## GdNi (space group Cmcm), -3.6% uniaxial strain along [001]
MACE-MPA-0 (machine-learned potential) results
average volume per atom: 20.6 Å3/atom
experimental value: unstrained GdNi (Cmcm): volume 20.66 Å³/atom (diffraction)

## AuAl (space group Pm-3m, cubic)
DFT-PBE results
mass per unit volume: 11.11 g/cm^3
mean nearest-neighbor separation: 2.791 Å
length of lattice vector a: 3.223 Å
minimum pair distance r_min around Au sites: 2.791 Å
experimental value: AuAl (monoclinic B31, P21/m): density 10.7 g/cm³

## InAl3AsBi3 (space group Cm, monoclinic), +2.4% biaxial strain in the (001) plane
DFT (r2SCAN) results
average volume per atom: 31.8 Å3/atom

## In5GaAs6 (space group P31m)
DFT (r2SCAN) results
mass per unit volume: 5.512 g/cm^3
mean nearest-neighbor separation: 2.564 Å
length of lattice vector a: 7.372 Å
c lattice constant: 6.998 Å
mean bond length between the As site and its 4 nearest neighbours: 2.614 Å

## TiNbSi4 (space group Pmma, orthorhombic), -4.5% biaxial strain in the (001) plane
revPBE results
calculated energy band gap: 0.00 eV

## sulphur (space group P3_221, trigonal)
DFT-PBE results
remark: doubtful: the cell is unstable against strain in DFT
aggregate Young's modulus Y (VRH): 10.29 GPa
Poisson's ratio (Voigt–Reuss–Hill average): 0.257
experimental value: S (Fddd): Young's modulus 19.5 GPa; S (amorphous, glassy): Poisson's ratio 0.379 (273 K)

## Sc5AlN6 (space group P-6m2, hexagonal)
r²SCAN+rVV10 results
remark: without LO-TO splitting
highest phonon wavenumber at q = 0 (without LO–TO splitting): 795 cm-1

## CuPt-ordered In2AsSb (space group R3m, rhombohedral)
PET-OMAD-S (machine-learned potential) results
average volume per atom: 31.4 Å3/atom

## In3AsSb2 (space group Cm, monoclinic), Cm order
DFT-PBE results
length of lattice vector a: 7.944 Å
b lattice parameter: 13.76 Å
c lattice constant: 4.582 Å
mass per unit volume: 5.377 g/cm^3
mean nearest-neighbor separation: 2.749 Å

## Fe6PtCo (space group P4/mmm, tetragonal), -1.5% biaxial strain in the (110) plane
DFT-PBE results
net magnetization: 2.30 μ_B/atom

## Bi2P2SeTe2S3, 2D form
PBE0@PBE results
remark: doubtful
electron affinity: 4.01 eV

## As2Te (space group P4/nmm)
PBE+D3(BJ) results
mean density of states in a window of roughly ±0.2 eV centred on E_F: 0.299 states/eV per atom

## Sc3BSn (space group Pm-3m, cubic)
DFT-PBE results
average volume per atom: 20.2 Å3/atom
experimental value: volume 19.10 Å³/atom (diffraction)

## potassium hexabromoselenate (space group Fm-3m, cubic), +2% uniaxial strain along [110], other dimensions held
PBEsol+D3(BJ) results
remark: doubtful
reciprocal of the direction-averaged inverse hole effective mass: 0.868 m_e

## lithium bismuthide (space group P6_3/mmc, hexagonal)
PET-OMAD-S (machine-learned potential) results
enthalpy of formation: -0.55 eV atom⁻¹
experimental value: Li3Bi (Fm-3m): formation enthalpy -232.3 kJ/mol

## Ta2NbCrN4 (space group P3m1, trigonal), -2.25% biaxial strain in the (11-20) plane
SevenNet-0 (machine-learned potential) results
remark: doubtful: it relaxed to a cell whose proportions differ from the given one's by over 8%
average volume per atom: 11.9 Å3/atom

## SnCuPF (space group P4/mmm)
DFT-PBEsol results
enthalpy of formation: -0.65 eV atom⁻¹

## PbMgSe2 (space group R-3m, rhombohedral), at 1 GPa
DFT (r2SCAN) results
m_e*: 0.27 m_e

## bromine trifluoride (space group Cmc2_1, orthorhombic), +1% uniaxial strain along [001]
rev-vdW-DF2 results
m_e*: 1.45 m_e

## Ga2InB3Sb6 (space group P3m1, trigonal)
rev-vdW-DF2 results
mean density of states in a window of roughly ±0.4 eV centred on E_F: 0.426 states/eV per atom

## GeSnO3 (space group Amm2, orthorhombic)
LAK results
reciprocal of the direction-averaged inverse hole effective mass: 1.473 m_e

## CuGaO2 (space group Cmmm), started as Cmmm (form 1)
DFT-PBE results
length of lattice vector a: 7.718 Å
b lattice parameter: 8.627 Å
c lattice constant: 3.126 Å
mass per unit volume: 5.274 g/cm^3
mean nearest-neighbor separation: 1.938 Å
minimum pair distance r_min around Cu sites: 2.074 Å
experimental value: CuGaO2 (R-3m): density 6.034 g/cm³ (X-ray)

## AuAlNBr (space group R3m)
vdW-DF-cx results
mean density of states in a window of roughly ±0.2 eV centred on E_F: 0.450 states/eV per atom
average band velocity magnitude at E_F: 2.953 10⁵ m/s

## VNbO4 (space group I-4m2)
PET-OMat-S (machine-learned potential) results
relative energy E_rel (reference: Pc structure): 11.89 meV atom⁻¹

## ScY (space group R-3m, rhombohedral), on the lattice of CeY
DFT-PBE results
mean nearest-neighbor separation: 3.511 Å
mean bond length between the Sc site and its 12 nearest neighbours: 3.521 Å

## Zr3Tl (space group Pm-3n, cubic)
DFT (r2SCAN) results
lowest ω_opt(Γ) (< 0 if imaginary): 75.91 cm-1

## HfTiN2 (space group P4/mmm, tetragonal), on the lattice of HfZrN2
RPBE+SOC results
mean density of states in a window of roughly ±0.2 eV centred on E_F: 0.451 states/eV per atom
average band velocity magnitude at E_F: 6.829 10⁵ m/s

## GeSi2O6 (space group C222, orthorhombic), -0.8% biaxial strain in the (010) plane
DFT-PBEsol results
distance from Si to its farthest first-shell neighbor: 1.628 Å
relative change in the (010) interplanar spacing: 1.012 %

## Ru3Rh (space group P-6m2), -1% biaxial strain in the (0001) plane
DFT-PBE results
remark: without LO-TO splitting
highest phonon wavenumber at q = 0 (without LO–TO splitting): 255 cm-1

## high-temperature hexagonal cesium trichlorocuprate(II), at 0.5 GPa
DFT-PBE results
average volume per atom: 27.3 Å3/atom
experimental value: CsCuCl3 (P6122) at ambient pressure: volume 26.94 Å³/atom (diffraction)

## GaB2N2Sb (space group Cm, monoclinic), at 4 GPa
rVV10 results
distance from Ga to its farthest first-shell neighbor: 1.994 Å
relative change in volume ΔV/V_0: -14.85 %

## DyCr6Ge6 (space group P6/mmm)
DFT-PBE results
length of lattice vector a: 5.106 Å
c lattice constant: 8.316 Å
experimental value: a = 5.164, c = 8.277 Å (polycrystal, powder X-ray diffraction)